Computed values

formula; symmetry; case; experimental value; theory; remark; calculated minimum direct energy gap [eV]
Bi3SbSe3Te3; Cm, no. 8; -; -; PBE+D3(BJ); doubtful: the gap is so narrow that the bands may be crossed or inverted; 0.088
NaNCO; R3m, no. 160; (11-20)-oriented surface, 3.5 Å thick layer; -; DFT (PBE); -; 5.107
WSeS (tungsten sulfide selenide); C2/m, no. 12; -; WSeS (alloy, P63/mmc): optical gap 1.77 eV (1 layer, micro-photoluminescence peak); r²SCAN+rVV10; -; 1.637
ZrTiO4 (zirconium titanate); P2/c, no. 13; (010)-oriented surface, 11.0 Å thick layer; bulk ZrTiO4 (alloy, Pbcn): band gap 3.65 eV (diffuse reflectance at room temperature); DFT (PBE); -; 2.730
CsCl-type caesium bromide; -; (110)-oriented surface, 6.0 Å thick layer; bulk CsBr (Pm-3m): band gap 7.3 eV; HSE06@PBE; -; 5.032
As; Cmce; sheet, 1 layer; bulk As (Cmce): band gap 0.29 eV (quoted from a scanning tunnelling study); r²SCAN+D3(BJ); -; 1.061
Sn2S3Se; C2/m, no. 12; 2D form, thickness of 2 layers; -; HSE06@PBE; -; 1.710
anti-CdCl2-type Cs2O; R-3m; (11-20) surface, 6.2 Å film; bulk Cs2O (R-3m): smallest direct gap 2.2 eV (powder, 4.2 K, optical absorption); optB88-vdW; -; 0.723
Li3Ga2AlO6; C2/m, no. 12; (010)-oriented surface, 4.3 Å thick layer; -; HSE06@PBE; -; 3.704
PtSeTe; P3m1, no. 156; 2D form, 1-layer slab; -; r²SCAN+D3(BJ)-ATM; -; 1.526
Al2BAs3; P3m1, no. 156; (11-20)-oriented surface, 3.8 Å thick layer; -; HSE06 hybrid DFT; -; 2.325
In2SeS; R3m, no. 160; 2D form, thickness of 4 layers; -; PBE0@PBE; -; 1.919
AlInGaPSb2; C2221; (110) surface, 17.2 Å film; -; PBE0@PBE; -; 1.941
3R-silver gallate; -; (11-20)-oriented surface, 7.5 Å thick layer; bulk AgGaO2 (β, cristobalite structure, Pna21): band gap 2.18 eV; HSE06@PBE; -; 1.923
Cd2ZnS2Se; P3m1, no. 156; (11-20)-oriented surface, 8.3 Å thick layer; -; PBE0@PBE; -; 3.248
CsReN2F2; C2/c, no. 15; (001)-oriented surface, 12.2 Å thick layer; -; PBE0@PBE; -; 3.204
InGaSSe; P-3m1, no. 164; 2D form, thickness of 2 layers; -; PBE+D3; -; 1.276
layered perovskite LiLaTiO4; -; (100)-oriented surface, 5.6 Å thick layer; -; HSE06+D3(BJ)-ATM; -; 3.494
Li4PCl; R-3m, no. 166; -; -; LAK; -; 1.254
NaZnSb (sodium zinc antimonide); -; film with its surfaces parallel to the (100) planes, thickness t ≈ 9 Å; -; DFT (PBEsol); doubtful: the gap is so narrow that the bands may be crossed or inverted; 0.190
zincblende SiGe; F-43m, no. 216; (110)-oriented surface, H-terminated 3.9 Å slab; -; PBE0@PBE; -; 3.541
gamma-CuI; F-43m; (110) surface, 8.4 Å film; bulk CuI (F-43m): band gap 3.12 eV; HSE06+D3(BJ); -; 3.092
Li4PH; I41/a; -; -; HSE06@PBE; -; 2.419
BaCdSbF; P4/nmm, no. 129; (100)-oriented surface, 6.8 Å thick layer; -; r2SCAN meta-GGA; -; 0.742